Q: What does PET-MAD-S 1.6 (machine-learned potential) give for SiGe (Ama2, no. 40) (+0.8% uniaxial strain along [100])?
A: The lowest ω_opt(Γ) (< 0 if imaginary) is 76.24 1/cm.

Task: estimate the GGA-PBEsol result for beta-Si₃N₄ (-2.4% biaxial strain in the (0001) plane).
Answer: volume per atom 10.1 Å^3/atom
In the lab, unstrained Si3N4 (P63/m) shows a volume of 10.42 Å³/atom (diffraction).

Task: estimate the PET-OMat-S+D3(BJ) (machine-learned potential) result for SbSBr (Pnma, no. 62).
Answer: volume per atom 26.1 Å^3/atom
Measurements on SbSBr (Pnma) find a volume of 26.75 Å³/atom (diffraction).

Q: What does MACE-MPA-0 (machine-learned potential) give for Co2Ag3 (R-3m)?
A: The formation energy from the elements is 0.38 eV atom⁻¹.

Task: estimate the MACE-MPA-0 (machine-learned potential) result for Zr3CN2 (C2/m).
Answer: lowest ω_opt(Γ) (< 0 if imaginary) 119.6 1/cm

Task: estimate the GGA-PBE result for Zr₂VRu₃Si₃ (Amm2, no. 38) (+2.4% biaxial strain in the (001) plane).
Answer: net magnetization 0.13 μB/atom

Task: estimate the MACE-MPA-0 (machine-learned potential) result for Li2MnF4 (Cmmm).
Answer: K0 67 GPa

Task: estimate the GGA-PBEsol result for HfGeSi2O8 (P3m1).
Answer: calculated lowest direct band-gap energy E_dir 4.242 eV